Simulation summary

| compound | space group | system | method | result | experiment |
|---|---|---|---|---|---|
| tetragonal LiCuIn2Se4 | I-4 | - | HSE06 | bulk modulus in HSE06 44.2 GPa; shear modulus in HSE06 19 GPa; Young's modulus in HSE06 50 GPa | - |
| rhombohedral MgGa2Se2S2 | R-3m | - | r²SCAN+rVV10 | bulk modulus 39 GPa | - |
| orthorhombic AgGaTeSe | I2_12_12_1 | - | r²SCAN | bulk modulus 50 GPa | - |
| tetragonal Ba2HfTiO6 | P4mm | (102)-oriented surface | r²SCAN | surface energy 1.3 J/m² | - |
| rhombohedral HgCdSeS | R3m | - | AFQMC on cohesion (against r²SCAN+rVV10) | correction by AFQMC to the cohesive energy -0.11 eV per atom | - |
| orthorhombic Sr2Sn | Pnma | (100)-oriented surface | r²SCAN | surface energy 0.6 J/m² | - |
| tetragonal GaOF | P4_12_12 | - | r²SCAN | volume 11 Å³ per atom | - |
| Hg4SiS6 | Cc | - | HSE06 | calculated band gap 1.3 eV | - |
| CaCo2O4 | I41/a | - | r²SCAN+U, with HSE06's ε∞ | highest vibration at Γ, with the longitudinal shift 742 cm⁻¹ | - |
| ScAsTe | P4/nmm | - | r²SCAN+rVV10 | bulk modulus 76 GPa | - |
| orthorhombic CuAsS | Pbcn | - | r²SCAN | formation energy -0.2 eV per atom | CuAsS (Pnma): formation enthalpy -64.3 kJ/mol (at 298 K, by electromotive force measurements) |
| cubic Pb3SnTe4 | Pm-3m | - | r²SCAN+rVV10 | volume 34 Å³ per atom | - |